PET-OMat-S (machine-learned potential) gives Fe3Al2Si (P-3m1) a cell volume per atom of 11 Å³ per atom.

DFT (PBEsol) gives Ta2MgO6 (C2/m, #12) a calculated direct band gap of 4.491 eV. Experiment gives Ta2MgO6 (P42/mnm) a band gap of 4.28 eV (absorption edge in optical transmission).

DFT-LDA predicts that Sc4Sb2AsTe (Cmmm, #65) has a density of states within about 0.2 eV of the Fermi energy of 0.356 states/eV per atom.

PET-MAD-S 1.6 (machine-learned potential) gives W5Nb2 (R-3m, #166) a bulk modulus K of 197 GPa.

DFT (PBEsol) gives LiMgCuSn (F-43m) a bulk modulus K of 64 GPa.

r2SCAN meta-GGA gives Ni2MoMgC (P4/mmm, #123) a vt (polycrystal) of 3.631 km s⁻¹ and a Debye temperature (elastic) of 524.0 K.

DFT-LDA predicts that ZrSn2O6 (P-31m) has a VRH shear modulus G of 101.0 GPa, an E_VRH of 260.6 GPa, an elastic stiffness coefficient c11 of 362.1 GPa, an elastic stiffness coefficient c12 of 168.9 GPa and an elastic stiffness coefficient c13 of 153.9 GPa.

r2SCAN meta-GGA gives Al2NiRh (P4/mmm, #123) a bulk resistivity × MFP, basal plane of 11.56 10⁻¹⁶ Ω m² and a ρ × λ parallel to the c axis of 10.30 10⁻¹⁶ Ω m².

r2SCAN meta-GGA predicts that B3Al2As4Sb (R3m) has a cell volume per atom of 18 Å³ per atom.

r2SCAN+D4 gives alpha-AlAgO2 (+1.5% [0001]/[11-20] shear strain) a mean clamped-ion dielectric constant of 5.332 and a zero-frequency electronic refractive index (directional average) of 2.309.

MACE-MPA-0 (machine-learned potential) predicts that Ba2LiO3 (Immm) has a formation energy of -2.2 eV atom⁻¹.

DFT (PBEsol) predicts that LiLa2NbO6 (P21/c) has an εs of 34.

HISS predicts that Ga2CuAsS2 (I-4m2, #119) (uniaxial strain ε = -2% along [100]) has a calculated direct band gap of 1.696 eV, a ΔE vs. the undeformed cell of 3.183 meV/atom and a uniaxial stress σ (positive in tension) of -2.580 GPa.

PET-OMat-S (machine-learned potential) predicts that TiHfZr2 (P4/mmm) has an elastic stiffness coefficient c44 of 31.10 GPa, a Poisson's ratio (Voigt–Reuss–Hill average) of 0.350, a vL (polycrystal) of 3.882 km s⁻¹, a vt (polycrystal) of 1.865 km s⁻¹ and a Debye temperature (elastic) of 224.6 K.

r2SCAN meta-GGA gives MoO3 (P63, #173) (-1.2% (10-10) biaxial strain) a cell volume per atom of 12 Å³ per atom. In the lab, unstrained MoO3 (Pnma) shows a volume of 12.69 Å³/atom (diffraction).

HISS predicts that NiCoZr2 (P21/m, #11) (at p = 12 GPa) has a calculated E_gap of 0.0 eV.